Calculated properties

Formula & Space group & experimental value & Theory & Result \\
\hline
beta-MgMoO4 & - & optical gap 4.97 eV (the energy at which the edge's Urbach tails converge, from 100 to 500 K, by optical absorption, on a single crystal) & r2SCAN & r2SCAN gap without the coupling 4.11 eV \\
F5 Sr1 V1 & No. 14 & volume 13.46 Å³/atom (diffraction) & r2SCAN+U & volume 13.4 Å³ per atom \\
F6 Pd1 Zn1 & No. 148 & - & r2SCAN & hole mass (in the ab plane) 4.2 m_e; hole mass (along c) 2.8 m_e \\
Cs3 F8 V1 & No. 186 & - & r2SCAN & nearest neighbours (V–F) 1.78 Å; nearest neighbours (Cs–F) 2.68 Å \\
Y3CuSnSe7 & P63 & - & r2SCAN & field gradient Vzz (Y) -4.99 ×10²¹ V/m²; field gradient's asymmetry (Y) 0.32; field gradient Vzz (Cu) 8.17 ×10²¹ V/m²; field gradient's asymmetry (Cu) 0.00; quadrupole coupling size (Cu) 43.5 MHz; highest NQR line (Cu) 21.7 MHz \\
ZrTeS4 & Pmn21 & - & r2SCAN+rVV10 shifted to the HSE06 gap & refractive index at long wavelengths 3.44; electronic permittivity 11.8; refractive index at 589 nm 4.59; birefringence at long wavelengths 1.029; birefringence at 589 nm 2.042; onset of direct absorption at 1 per μm 1.68 eV \\
Na2 Po6 U3 & No. 12 & - & r2SCAN+rVV10 & states at the Fermi level 0.48 per eV per atom \\
Ni2 Rh1 Sc4 Zn1 & No. 166 & - & r2SCAN & mean Bader charge (Sc) 1.51 e; mean Bader charge (Ni) -1.45 e; mean Bader charge (Rh) -1.95 e; mean Bader charge (Zn) -1.18 e \\
Ac1 Cs4 O12 Pa3 & No. 229 & - & r2SCAN & volume 18.5 Å³ per atom \\
Co1 O2 & No. 60 & - & r2SCAN+U & reflectance (450 nm) 31 %; reflectance (550 nm) 29 %; reflectance (633 nm) 35 %; reflectance (650 nm) 36 % \\
Cu2 Rb2 S4 U1 & No. 12 & - & r2SCAN & electron effective mass 14.00 electron masses \\
Ca1 O6 Pu1 Ti2 & No. 7 & - & r2SCAN+U & nearest neighbours (Ti–O) 1.95 Å; nearest neighbours (Pu–O) 2.34 Å; nearest neighbours (Ca–O) 2.36 Å \\